DFT results

crystal, space group, lab value, method, result
V2TaH, P6_3/mmc, -, DFT-r2SCAN, volume 12.0 Å³ per atom
PbFCl-type NdSF, -, volume 17.76 Å³/atom (diffraction), DFT-PBE, volume 18.2 Å³ per atom
Fe2LiF5, Fddd, -, r²SCAN+U, net magnetic moment μ 0.00 μB per atom
Th2MoO12P2, C2/c, -, r²SCAN+U, volume 20.1 Å³ per atom
KBSe3, Cc, -, "PET-OMAD, harmonic (on a structure that the potential relaxed and DFT didn't)", "minimum optical mode frequency at Γ from a machine-learning force field (MLFF, imaginary modes negative) 15 1/cm; MLIP highest zone-center phonon frequency without the non-analytical correction 662 1/cm; lowest phonon frequency at cell-doubling wavevectors from a machine-learning potential (negative if imaginary) -12 1/cm; most negative phonon frequency (MLIP, 0 if no imaginary modes) -12 1/cm; maximum phonon frequency (machine-learning potential) 662 1/cm"
CuRuSc2, Fm-3m, -, DFT-r2SCAN, volume 16.5 Å³ per atom
Rh3TaB, Pm-3m, -, DFT-r2SCAN, B_0 261 GPa
BiNdRa2O6, I4/m, -, DFT-r2SCAN, energy cost of O2 loss 4.23 eV per molecule; weight fraction released as O2 in the first step 1.8 %